Computed values

[PBE] SnSiGe2 (P3m1): cell length a = 4.158 Å, lattice constant c = 6.896 Å
[r2SCAN+D3(BJ)] titanium trisulfide (P21/m): cell length a = 4.974 Å, b-axis length = 3.400 Å, lattice constant c = 8.767 Å, lattice angle β of the conventional cell = 97.36 degrees [observed: a = 4.973, b = 3.405, c = 8.815 Å (powder XRD at room temperature, on the paper's own axes)]
[r2SCAN] NbMo2 (P-3m1), substitutional tantalum on the niobium site, 11.1% Ta substitution: cell length a = 4.508 Å, lattice constant c = 2.789 Å, average nearest-neighbor distance at the 8-coordinate dopant site = 2.777 Å, relative change in mean atomic volume = 0.180 %
[PBEsol] In6PN5 (P31m): cell length a = 6.293 Å, lattice constant c = 5.888 Å, density = 6.496 g/cm³, mean nearest-neighbour distance = 2.186 Å, minimum distance between any two atoms = 2.136 Å
[r2SCAN] cubic cesium hexafluoroaluminate (Fm-3m): cell length a = 9.265 Å [observed: a = 9.323 Å (diffraction)]
[PBEsol] CsRb3H4 (Pm-3m), substitutional sodium on the cesium site, 1/4 substitution: cell length a = 5.932 Å, average nearest-neighbor distance at the 6-coordinate dopant site = 2.697 Å, relative change in mean atomic volume = -4.693 %
[LDA] Nb3Sb (P42/mmc), ε_biaxial = -2.4%, strain plane (001): cell length a = 5.078 Å, lattice constant c = 5.291 Å
[PBEsol] CaMg4Y (F-43m), substitutional manganese on the magnesium site, 1/16 substitution: cell length a = 8.523 Å, average nearest-neighbor distance at the 6-coordinate dopant site = 2.933 Å, relative change in mean atomic volume = -1.824 %
[r2SCAN+D3(BJ)] WSSe (P-3m1): cell length a = 3.233 Å, lattice constant c = 12.75 Å, density = 8.489 g/cm³, mean nearest-neighbour distance = 2.449 Å, mean interlayer d-spacing = 6.373 Å
[rev-vdW-DF2] Ge2As2Te5 (P-3m1): cell length a = 4.144 Å, lattice constant c = 16.69 Å [observed: a = 4.084, c = 17.01 Å (trigonal)]
[PBE] Zn2InAl3O8 (Cm): cell length a = 17.27 Å, b-axis length = 3.180 Å, lattice constant c = 5.546 Å, density = 4.990 g/cm³, mean nearest-neighbour distance = 1.929 Å, lattice angle β of the conventional cell = 96.53 degrees
[PBE] TaNbAl6 (P4/mmm), Fe substituting for Al (next to 8 Al and 4 Ta), 1 in 24: cell length a = 3.851 Å, lattice constant c = 8.590 Å, average nearest-neighbor distance at the 12-coordinate dopant site = 2.803 Å, relative change in mean atomic volume = -0.279 %